DFT results

We ran LDA on ZnV2O6 (space group C2/m) (+0.8% biaxial strain in the (100) plane) (remark: doubtful: this method may have relaxed the cell to another structure than the given one) and found that its calculated smallest direct gap is 2.302 eV. We ran LAK on K4Cl3Br (space group Pmmm) (-1.2% biaxial strain in the (010) plane) and found that its calculated smallest direct gap is 5.817 eV. When HfSiN2O (space group Cc, monoclinic) is calculated with r²SCAN, the calculated smallest direct gap is 4.126 eV. We ran LDA on KNa2PS4 (space group I-42m, tetragonal) (on the lattice of KAg2PS4) and found that its calculated smallest direct gap is 2.273 eV. Experiment gives WMoS2Se2 (alloy, P63/mmc) an optical gap of 1.74 eV (nanostructure, UV-Vis absorbance). We ran HSE06@PBE on WMoS2Se2 (space group Pm) (+2% biaxial strain in the (001) plane) and found that its calculated smallest direct gap is 1.400 eV. When ordered CdSe0.25Te0.75 (space group P3m1, trigonal) is calculated with HSE06+D3(BJ), the calculated smallest direct gap is 1.256 eV. When beryllium carbide (space group Fm-3m, cubic) (+1.6% biaxial strain in the (110) plane) is calculated with HSE06@PBE, the calculated smallest direct gap is 4.720 eV. When Sr2AgInO4 (space group P4/mmm, tetragonal) (on the lattice of Ba2AgInO4) is calculated with HSE06@PBE, the calculated smallest direct gap is 2.812 eV. Measurements on PbS0.5Se0.5 (alloy, Fm-3m) find a band gap of 0.33 eV (300 K). We ran r2SCAN+rVV10 on ordered PbS0.5Se0.5 (space group P4/nmm, tetragonal) and found that its calculated smallest direct gap is 0.585 eV. We ran PBE0@PBE on Ge2SbAsTe5 (space group P3m1, trigonal) (+1% biaxial strain in the (0001) plane) (remark: doubtful: the step to a band edge, which was taken from another method's bands, may not hold here) and found that its calculated smallest direct gap is 1.001 eV. When GaAl5As6 (space group Pmm2) is calculated with r2SCAN+rVV10, the calculated smallest direct gap is 1.720 eV. We ran HSE06@PBE on ordered Mg0.25Cd0.25Zn0.5O (space group Amm2, orthorhombic) (-1.2% biaxial strain in the (001) plane) and found that its calculated smallest direct gap is 2.232 eV. In the lab, unstrained OsSbS (P21/c) shows a band gap of 1.2 eV (powder, 300 K, handbook value). When OsSbS (space group P21/c, monoclinic) (+4.5% uniaxial strain along [100]) is calculated with PBEsol, the calculated smallest direct gap is 1.085 eV. We ran PBEsol on CaCd2As2 (space group P-3m1) and found that its calculated smallest direct gap is 0.274 eV. When PbGe3Se4 (space group Cm) is calculated with HSE06@PBE, the calculated smallest direct gap is 0.539 eV. We ran HSE06 on YbMg2Sb2 (space group P-3m1, trigonal) (-1.5% biaxial strain in the (0001) plane) (remark: 4f levels left out) and found that its calculated smallest direct gap is 2.379 eV. As measured, unstrained LaAlO3 (R-3c) has a band gap of 5.6 eV (single crystal, optical measurement). We ran HSE06 on cubic lanthanum aluminate (space group Pm-3m, cubic) (+1.5% uniaxial strain along [110]) and found that its calculated smallest direct gap is 4.815 eV. We ran LDA on InAlS3 (space group P63/mmc, hexagonal) (+1% uniaxial strain along [11-20], other dimensions held) and found that its calculated smallest direct gap is 1.046 eV. We ran r²SCAN on ordered CdS0.25Se0.5Te0.25 (space group P3m1, trigonal) (+1% biaxial strain in the (0001) plane, other dimensions held) and found that its calculated smallest direct gap is 0.498 eV. We ran HSE06@PBE on TaNbO5 (space group Pm, monoclinic) and found that its calculated smallest direct gap is 4.276 eV. Experimentally, Bi2Se3 (R-3m) has a band gap of 0.3 eV (rhombohedral, single crystal). When rhombohedral Bi2Se3 (space group R-3m) is calculated with PBE, the calculated smallest direct gap is 0.160 eV. We ran GLLB-SC on double perovskite Cs2AgInF6 (space group Fm-3m, cubic) (+1.5% uniaxial strain along [001]) and found that its calculated smallest direct gap is 4.999 eV. In experiments on GaAs (zincblende, F-43m), the band gap is 1.42 eV (300 K, spectroscopic ellipsometry). When wurtzite gallium arsenide (space group P63mc, hexagonal) is calculated with PBE, the calculated smallest direct gap is 0.146 eV. When ordered Ga0.8Al0.2As0.8Sb0.2 (space group Imm2, orthorhombic) is calculated with PBE0, the calculated smallest direct gap is 1.421 eV. When ScTaO4 (space group Cmc21) (+3% biaxial strain in the (001) plane) is calculated with PBEsol, the calculated smallest direct gap is 3.002 eV. We ran GLLB-SC on Sc2InN3 (space group Immm, orthorhombic) and found that its calculated smallest direct gap is 3.249 eV. We ran PBE on Pb2GaNbO6 (space group P4/mmm, tetragonal) (+1% biaxial strain in the (100) plane, other dimensions held) and found that its calculated smallest direct gap is 1.195 eV. In the lab, unstrained Sb2S3 (Pnma) shows a smallest direct gap of 1.72 eV (single crystal, optical absorption). We ran PBE on antimony trisulfide (space group R-3m, rhombohedral) (+2.4% biaxial strain in the (0001) plane) (remark: doubtful: the gap is so narrow that the bands may be crossed or inverted) and found that its calculated smallest direct gap is 0.109 eV. We ran PBEsol on CdTiN2 (space group R-3m, rhombohedral) (-0.8% biaxial strain in the (0001) plane) and found that its calculated smallest direct gap is 1.167 eV. As measured, unstrained YNbO4 (C2/c) has an optical gap of 4.4 eV (luminescence excitation spectrum). When fergusonite YNbO4 (space group C2/c) (+2.25% uniaxial strain along [001]) is calculated with HSE06@PBE, the calculated smallest direct gap is 5.786 eV. We ran HSE06 on diamond-cubic Ge (space group Fd-3m) and found that its calculated smallest direct gap is 0.601 eV. When Ge2O3H2 (space group R-3, rhombohedral) (+0.75% shear strain between [11-20] and [1-100]) is calculated with r2SCAN+D3(BJ), the calculated smallest direct gap is 5.192 eV.